Task: estimate the r²SCAN+U result for FeLi3F6 in C2 (remark: the magnetic order is undecided).
Answer: highest magnetic moment on any atom 4.08 μB, μ_0M 0.00 T and ferromagnetic stabilization energy relative to the lowest competing magnetic order -0.4 meV per magnetic atom

Task: estimate the r²SCAN+U result for Pd2Mn2Rb3F12 in Pmm2.
Answer: highest magnetic moment on any atom 4.17 μB, μ_0M 0.00 T and ferromagnetic stabilization energy relative to the lowest competing magnetic order -103.4 meV per magnetic atom

Task: estimate the r2SCAN result for Tc3La4O12 in R-3.
Answer: highest magnetic moment on any atom 1.55 μB, μ_0M 0.00 T and ferromagnetic stabilization energy relative to the lowest competing magnetic order -147 meV per magnetic atom

Task: estimate the r2SCAN result for K2Li3FeO4 in P21/c.
Answer: highest magnetic moment on any atom 3.60 μB, μ_0M 0.00 T and ferromagnetic stabilization energy relative to the lowest competing magnetic order -4 meV per magnetic atom

Task: estimate the r²SCAN+U result for VCs3I2Br3 in Cmcm.
Answer: highest magnetic moment on any atom 2.53 μB, μ_0M 0.00 T and ferromagnetic stabilization energy relative to the lowest competing magnetic order -88 meV per magnetic atom

Task: estimate the r2SCAN result for MgIrF7 in Imma.
Answer: highest magnetic moment on any atom 0.86 μB, μ_0M 0.00 T and ferromagnetic stabilization energy relative to the lowest competing magnetic order -2.1 meV per magnetic atom

Q: What does r²SCAN+U give for ordered W0.5Mo0.5O2 in Cmmm?
A: The highest magnetic moment on any atom is 1.74 μB, the μ_0M is 0.66 T and the ferromagnetic stabilization energy relative to the lowest competing magnetic order is 7 meV per magnetic atom.

Task: estimate the r²SCAN+U result for VOF in P4_2/m.
Answer: highest magnetic moment on any atom 1.53 μB, μ_0M 0.71 T and ferromagnetic stabilization energy relative to the lowest competing magnetic order 2 meV per magnetic atom

Task: estimate the r2SCAN result for Cd2MnMg in Fm-3m.
Answer: highest magnetic moment on any atom 4.16 μB, μ_0M 0.61 T, magnitude of the spin polarisation P at the Fermi energy 25 % and ferromagnetic stabilization energy relative to the lowest competing magnetic order 64.6 meV per magnetic atom

Task: estimate the r²SCAN+U result for Mo2SrO4 in P2_1/m.
Answer: highest magnetic moment on any atom 1.71 μB and μ_0M 0.00 T

Task: estimate the r2SCAN result for TcCrLa2O8 in P-1.
Answer: highest magnetic moment on any atom 1.99 μB, μ_0M 0.00 T and ferromagnetic stabilization energy relative to the lowest competing magnetic order -60 meV per magnetic atom

Task: estimate the PBE result for NiYO3 in Pnma.
Answer: highest magnetic moment on any atom 0.77 μB, μ_0M 0.22 T, magnitude of the spin polarisation P at the Fermi energy 53 % and ferromagnetic stabilization energy relative to the lowest competing magnetic order 10 meV per magnetic atom
In the lab, NiYO3 (monoclinic perovskite, P21/c) shows an ordered moment of 0.7 μB (for Ni, Ni4+ site of charge-disproportionated structure).

Q: What does HSE06 give for NiO2H2 in Pmn2_1?
A: The highest magnetic moment on any atom is 1.71 μB, the μ_0M is 0.00 T and the ferromagnetic stabilization energy relative to the lowest competing magnetic order is -22 meV per magnetic atom.
As measured, NiO2H2 (beta, brucite type, P-3m1) has an ordered moment of 2 μB (powder, for Ni, neutron diffraction).

Q: What does r²SCAN+U give for Cs2MnPdCl6 in P4/mmm?
A: The highest magnetic moment on any atom is 4.46 μB, the μ_0M is 0.00 T, the magnitude of the spin polarisation P at the Fermi energy is 0.0 % and the ferromagnetic stabilization energy relative to the lowest competing magnetic order is -32 meV per magnetic atom.

Q: What does r2SCAN give for GaIrMn in I-4m2?
A: The highest magnetic moment on any atom is 3.75 μB, the μ_0M is 0.00 T, the magnitude of the spin polarisation P at the Fermi energy is 0.0 % and the ferromagnetic stabilization energy relative to the lowest competing magnetic order is -283 meV per magnetic atom.

Task: estimate the r²SCAN+U result for CrSr2O3 in Imm2.
Answer: highest magnetic moment on any atom 2.78 μB, μ_0M 0.00 T and ferromagnetic stabilization energy relative to the lowest competing magnetic order -231.6 meV per magnetic atom

Task: estimate the r2SCAN result for Ni4UC2 in P2_1/c.
Answer: highest magnetic moment on any atom 1.11 μB, μ_0M 0.19 T, magnitude of the spin polarisation P at the Fermi energy 20 % and ferromagnetic stabilization energy relative to the lowest competing magnetic order 4 meV per magnetic atom

Q: What does r²SCAN+U give for CoNiBi4O8 in Pba2?
A: The highest magnetic moment on any atom is 2.61 μB, the μ_0M is 0.00 T and the ferromagnetic stabilization energy relative to the lowest competing magnetic order is -6 meV per magnetic atom.

Q: What does r2SCAN give for NiSr2SbO6 in R-3?
A: The highest magnetic moment on any atom is 1.01 μB, the μ_0M is 0.10 T, the magnitude of the spin polarisation P at the Fermi energy is 100 % and the ferromagnetic stabilization energy relative to the lowest competing magnetic order is 20 meV per magnetic atom.

Q: What does r2SCAN give for Mn6PtGa in P4/mmm?
A: The highest magnetic moment on any atom is 3.91 μB, the μ_0M is 0.75 T, the magnitude of the spin polarisation P at the Fermi energy is 24 % and the ferromagnetic stabilization energy relative to the lowest competing magnetic order is -206 meV per magnetic atom.

Q: What does r²SCAN+U give for Y2AlCrO6 in P21/c (remark: the magnetic order is undecided)?
A: The highest magnetic moment on any atom is 2.40 μB, the μ_0M is 0.33 T and the ferromagnetic stabilization energy relative to the lowest competing magnetic order is 0.0 meV per magnetic atom.

Task: estimate the r²SCAN+U result for NiTl3O6 in Cmc2_1.
Answer: highest magnetic moment on any atom 1.85 μB, μ_0M 0.00 T, magnitude of the spin polarisation P at the Fermi energy 0.0 % and ferromagnetic stabilization energy relative to the lowest competing magnetic order -9 meV per magnetic atom

Q: What does r²SCAN+U give for OsCrSr2O6 in R32?
A: The highest magnetic moment on any atom is 2.29 μB, the μ_0M is 0.00 T and the ferromagnetic stabilization energy relative to the lowest competing magnetic order is -279 meV per magnetic atom.
Measurements on OsCrSr2O6 (R-3) find an ordered moment of 2.03 μB (for Cr, give or take 0.3, at 2 K, by neutron diffraction, on a powder). Measurements on OsCrSr2O6 (R-3) find a saturation moment per atom of 0.022 μB (polycrystal, 4.5 K, vibrating-sample magnetometry up to 35 T).

Task: estimate the r²SCAN+rVV10 result for MnUO7C in P2 (remark: the magnetic order is undecided).
Answer: highest magnetic moment on any atom 2.54 μB, μ_0M 0.09 T and ferromagnetic stabilization energy relative to the lowest competing magnetic order -1 meV per magnetic atom

Task: estimate the r2SCAN result for CsKCoO3 in Ama2.
Answer: highest magnetic moment on any atom 2.75 μB, μ_0M 0.00 T and ferromagnetic stabilization energy relative to the lowest competing magnetic order -321 meV per magnetic atom

Task: estimate the r2SCAN result for FeNaCs2F6 in Fm-3m.
Answer: highest magnetic moment on any atom 4.04 μB, μ_0M 0.00 T and ferromagnetic stabilization energy relative to the lowest competing magnetic order -1 meV per magnetic atom

Q: What does r2SCAN give for AgLi2F4 in Aea2?
A: The highest magnetic moment on any atom is 0.45 μB, the μ_0M is 0.00 T and the ferromagnetic stabilization energy relative to the lowest competing magnetic order is -67 meV per magnetic atom.

Q: What does r2SCAN give for MnCoLi3O5 in C2/m?
A: The highest magnetic moment on any atom is 2.49 μB, the μ_0M is 0.00 T and the ferromagnetic stabilization energy relative to the lowest competing magnetic order is -1 meV per magnetic atom.

Task: estimate the r2SCAN result for Cu2NiMn2 in C2/m.
Answer: highest magnetic moment on any atom 3.68 μB, μ_0M 0.00 T, magnitude of the spin polarisation P at the Fermi energy 0.0 % and ferromagnetic stabilization energy relative to the lowest competing magnetic order -125 meV per magnetic atom

Q: What does r2SCAN give for Pd3FeTl2S6 in P-3m1?
A: The highest magnetic moment on any atom is 2.10 μB and the μ_0M is 0.00 T.

Task: estimate the r2SCAN result for ScCm3O6 in P21/c.
Answer: highest magnetic moment on any atom 6.32 μB, μ_0M 0.57 T and ferromagnetic stabilization energy relative to the lowest competing magnetic order -21 meV per magnetic atom

Q: What does PBE give for IrLiF6 in R-3?
A: The highest magnetic moment on any atom is 0.86 μB, the μ_0M is 0.21 T, the magnitude of the spin polarisation P at the Fermi energy is 100 % and the ferromagnetic stabilization energy relative to the lowest competing magnetic order is 17 meV per magnetic atom.